Calculated properties

We ran rVV10 on FeTiTe$_{4}$ in P2/m (under biaxial strain of -2% in the (100) plane) and found that its lattice constant a is 6.558 Å, its lattice constant b is 3.767 Å, its lattice constant c is 6.323 Å, its density is 6.529 g/cm³, its mean distance to the nearest neighbour is 2.675 Å and its shortest distance from Fe to its first shell of neighbours is 2.638 Å.
We ran DFT (PBEsol) on Pt$_{3}$Ru$_{3}$Ce$_{2}$B$_{4}$ in P6/mmm (uniaxial [0001] strain of +1.5%) and found that its lattice constant a is 5.619 Å, its lattice constant c is 5.908 Å, its density is 12.46 g/cm³, its mean distance to the nearest neighbour is 2.270 Å, its shortest distance from Ce to its first shell of neighbours is 2.712 Å and its longest distance from Ce to its first shell of neighbours is 2.712 Å.
When In2AlNSb2 in I-4m2 is calculated with DFT (PBEsol), the lattice constant a is 4.121 Å, the lattice constant c is 17.96 Å, the density is 5.598 g/cm³, the mean distance to the nearest neighbour is 2.450 Å, the shortest distance from Al to its first shell of neighbours is 2.616 Å and the longest distance from Al to its first shell of neighbours is 2.616 Å.
When ScGe$_{2}$SbTe$_{5}$ in P3m1 is calculated with rVV10, the lattice constant a is 4.291 Å, the lattice constant c is 17.31 Å, the density is 5.715 g/cm³ and the mean distance to the nearest neighbour is 2.969 Å.
Measurements on unstrained Ag2S (P21/c) find a density of 7.326 g/cm³ (298 K). We ran DFT (PBEsol) on Ag2S in Cmcm (-1% biaxial strain in the (001) plane) and found that its lattice constant a is 4.620 Å, its lattice constant b is 6.851 Å, its lattice constant c is 7.311 Å, its density is 7.113 g/cm³, its mean distance to the nearest neighbour is 2.415 Å and its shortest distance from Ag to its first shell of neighbours is 2.397 Å.
When Ga$_{2}$InBN$_{4}$ in P3m1 (under 8 GPa pressure) is calculated with r2SCAN meta-GGA, the lattice constant a is 3.089 Å, the lattice constant c is 10.27 Å, the density is 6.282 g/cm³, the mean distance to the nearest neighbour is 1.803 Å, the shortest distance from In to its first shell of neighbours is 2.037 Å and the longest distance from In to its first shell of neighbours is 2.100 Å.
When ordered Ge$_{0.625}$Sn$_{0.375}$ in P3m1 (uniaxial [0001] strain of -3.6%) is calculated with DFT (PBE), the lattice constant a is 4.338 Å, the lattice constant c is 13.61 Å, the density is 5.386 g/cm³, the mean distance to the nearest neighbour is 2.550 Å, the shortest distance from Sn to its first shell of neighbours is 2.622 Å and the longest distance from Sn to its first shell of neighbours is 2.817 Å.
In the lab, CdSO4 (Pmn21) shows a = 6.558, b = 4.698, c = 4.719 Å (diffraction, on the paper's own axes). In the lab, unstrained CdSO4 (orthorhombic, Pmn21) shows a density of 4.691 g/cm³. When alpha-cadmium sulfate (ε_biax = +1.5% in the (001) plane) is calculated with DFT (PBE), the lattice constant a is 6.669 Å, the lattice constant b is 4.944 Å, the lattice constant c is 4.831 Å, the density is 4.346 g/cm³, the mean distance to the nearest neighbour is 1.629 Å and the shortest distance from O to its first shell of neighbours is 1.485 Å.
As measured, unstrained Cu2CoSnS4 (tetragonal, I-42m) has a density of 4.56 g/cm³ (calculated from lattice parameters, X-ray). When Cu2CoSnS4 in Fmm2 (+2% uniaxial strain along [010]) is calculated with DFT (PBEsol), the lattice constant a is 7.536 Å, the lattice constant b is 7.720 Å, the lattice constant c is 10.35 Å, the density is 4.778 g/cm³, the mean distance to the nearest neighbour is 2.258 Å and the shortest distance from Co to its first shell of neighbours is 2.211 Å.
We ran r2SCAN meta-GGA on CSi$_{9}$ in I-4 and found that its lattice constant a is 8.221 Å, its lattice constant c is 5.223 Å, its density is 2.491 g/cm³ and its mean distance to the nearest neighbour is 2.134 Å.
When ordered Ge$_{0.5}$Sn$_{0.5}$O$_{2}$ in C2 is calculated with DFT (PBEsol), the lattice constant a is 9.142 Å, the lattice constant b is 5.310 Å, the lattice constant c is 9.191 Å, the density is 3.802 g/cm³, the mean distance to the nearest neighbour is 1.841 Å and the β of the conventional cell is 91.43 °.
When ZrH2 (I4/mmm) is measured, a = 3.522, c = 4.449 Å (body-centred tetragonal, powder, X-ray diffraction) and the density is 5.6 g/cm³ (298 K). We ran DFT (PBE) on tetragonal ZrH$_{2}$ and found that its lattice constant a is 3.537 Å, its lattice constant c is 4.408 Å, its density is 5.616 g/cm³ and its mean distance to the nearest neighbour is 2.084 Å.
When SnCu$_{4}$MnEr in Pnma is calculated with DFT (PBE), the lattice constant a is 8.223 Å, the lattice constant b is 5.100 Å and the lattice constant c is 10.65 Å.
When ordered CoGe$_{0.25}$Si$_{0.75}$ in R3 is calculated with DFT-LDA, the lattice constant a is 6.216 Å, the lattice constant c is 7.660 Å, the density is 7.631 g/cm³ and the mean distance to the nearest neighbour is 2.298 Å.
When Ga$_{2}$Pt$_{2}$TiSr in Imm2 (under 0.5 GPa pressure) is calculated with DFT (PBE), the lattice constant a is 3.794 Å, the lattice constant b is 8.574 Å, the lattice constant c is 7.358 Å, the density is 9.228 g/cm³ and the mean distance to the nearest neighbour is 2.683 Å.
When Mg2AsBr in R-3m is calculated with DFT (PBE), the lattice constant a is 4.048 Å, the lattice constant c is 19.73 Å, the density is 3.619 g/cm³, the mean distance to the nearest neighbour is 2.762 Å, the shortest distance from As to its first shell of neighbours is 2.647 Å and the longest distance from As to its first shell of neighbours is 2.647 Å.
We ran r2SCAN meta-GGA on LaTi3Si4 in Pm and found that its lattice constant a is 5.197 Å, its lattice constant b is 3.696 Å, its lattice constant c is 7.429 Å, its density is 4.597 g/cm³, its mean distance to the nearest neighbour is 2.537 Å and its β of the conventional cell is 92.03 °.
We ran PBE+D3(BJ) on TaGaAs$_{2}$Br$_{2}$ in Pm (under 1.5 GPa pressure) and found that its lattice constant a is 5.746 Å, its lattice constant b is 3.563 Å, its lattice constant c is 6.472 Å, its density is 7.043 g/cm³, its mean distance to the nearest neighbour is 2.584 Å and its shortest distance from Ta to its first shell of neighbours is 2.540 Å.
Experimentally, Nb3Sb (Pm-3n) has a = 5.26 Å (powder) and a density of 9.126 g/cm³ (β-W). We ran DFT (PBEsol) on Nb$_{3}$Sb in Pm-3n and found that its lattice constant a is 5.235 Å, its density is 9.272 g/cm³, its mean distance to the nearest neighbour is 2.695 Å, its shortest distance from Nb to its first shell of neighbours is 2.617 Å and its longest distance from Nb to its first shell of neighbours is 3.206 Å.
When Ta3WMo4N4 in P4mm (+0.75% biaxial strain in the (001) plane) is calculated with DFT (PBEsol), the lattice constant a is 3.081 Å, the lattice constant c is 15.40 Å, the density is 13.25 g/cm³, the mean distance to the nearest neighbour is 2.158 Å, the shortest distance from W to its first shell of neighbours is 2.201 Å and the longest distance from W to its first shell of neighbours is 2.202 Å.
When SnZr$_{2}$HfO$_{8}$ in Amm2 is calculated with DFT (PBE), the lattice constant a is 3.589 Å, the lattice constant b is 7.273 Å, the lattice constant c is 10.68 Å, the density is 7.238 g/cm³, the mean distance to the nearest neighbour is 2.057 Å and the shortest distance from Sn to its first shell of neighbours is 2.050 Å.
When ordered In$_{0.4}$Ga$_{0.6}$Sb in I-4m2 (under biaxial strain of +2.4% in the (001) plane) is calculated with DFT (PBEsol), the lattice constant a is 4.541 Å, the lattice constant c is 30.56 Å, the density is 5.520 g/cm³, the mean distance to the nearest neighbour is 2.725 Å, the shortest distance from Sb to its first shell of neighbours is 2.689 Å and the longest distance from Sb to its first shell of neighbours is 2.810 Å.
We ran PBE+U on GdPrIn in Pnma and found that its lattice constant a is 6.980 Å, its lattice constant b is 5.222 Å and its lattice constant c is 10.23 Å.
When Pb4SnSe5 in R-3m (-0.5% biaxial strain in the (0001) plane) is calculated with DFT (PBEsol), the lattice constant a is 4.271 Å, the lattice constant c is 52.89 Å, the density is 8.002 g/cm³, the mean distance to the nearest neighbour is 3.024 Å, the shortest distance from Se to its first shell of neighbours is 2.983 Å and the longest distance from Se to its first shell of neighbours is 3.049 Å.
Measurements on unstrained CdAs2 (I4122) find a = 7.954, c = 4.678 Å. Measurements on unstrained CdAs2 (tetragonal, I4122) find a density of 5.64 g/cm³. When CdAs$_{2}$ in I4$_{1}$22 (under biaxial strain of -1% in the (001) plane) is calculated with r2SCAN meta-GGA, the lattice constant a is 7.973 Å, the lattice constant c is 4.747 Å, the density is 5.773 g/cm³, the mean distance to the nearest neighbour is 2.534 Å, the shortest distance from As to its first shell of neighbours is 2.443 Å and the longest distance from As to its first shell of neighbours is 2.716 Å.
In the lab, La3Si2 (P4/mbm) shows a = 7.87, c = 4.5 Å and a density of 5.633 g/cm³ (X-ray). When La$_{3}$Si$_{2}$ in P4/mbm is calculated with DFT-LDA, the lattice constant a is 7.770 Å, the lattice constant c is 4.331 Å, the density is 6.006 g/cm³, the mean distance to the nearest neighbour is 2.850 Å, the shortest distance from La to its first shell of neighbours is 3.149 Å and the longest distance from La to its first shell of neighbours is 3.195 Å.
When Sr2MnFeO6 in P4/mmm (+1.5% biaxial strain in the (001) plane) is calculated with DFT (PBEsol), the lattice constant a is 3.850 Å, the lattice constant c is 7.521 Å, the density is 5.691 g/cm³, the mean distance to the nearest neighbour is 2.058 Å, the shortest distance from O to its first shell of neighbours is 1.868 Å and the longest distance from O to its first shell of neighbours is 1.925 Å.
When Ga$_{3}$InN$_{2}$Sb$_{2}$ in Cm is calculated with DFT (PBEsol), the lattice constant a is 11.73 Å, the lattice constant b is 3.115 Å, the lattice constant c is 9.531 Å, the density is 6.286 g/cm³, the mean distance to the nearest neighbour is 2.176 Å and the β of the conventional cell is 115.4 °.
When Sc7InN8 in P2/m (-3% biaxial strain in the (001) plane) is calculated with DFT (PBE), the lattice constant a is 5.397 Å, the lattice constant b is 3.120 Å, the lattice constant c is 10.77 Å, the density is 5.027 g/cm³, the mean distance to the nearest neighbour is 2.217 Å and the shortest distance from N to its first shell of neighbours is 2.187 Å.
When BN (cubic (β), F-43m) is measured, the density is 3480 kg/m³. We ran rev-vdW-DF2 on BN in Fmm2 and found that its lattice constant a is 2.514 Å, its lattice constant b is 6.597 Å, its lattice constant c is 4.348 Å, its density is 2.286 g/cm³ and its mean distance to the nearest neighbour is 1.450 Å.
When CoNi2Cu3 in Pmmm is calculated with DFT (PBE), the lattice constant a is 2.529 Å, the lattice constant b is 3.534 Å, the lattice constant c is 7.656 Å, the density is 8.906 g/cm³, the mean distance to the nearest neighbour is 2.493 Å and the shortest distance from Cu to its first shell of neighbours is 2.525 Å.
We ran DFT (PBEsol) on Ti$_{2}$ZrPb$_{3}$O$_{9}$ in Pm and found that its lattice constant a is 5.786 Å, its lattice constant b is 3.962 Å, its lattice constant c is 8.934 Å, its density is 8.012 g/cm³, its mean distance to the nearest neighbour is 2.020 Å and its β of the conventional cell is 105.5 °.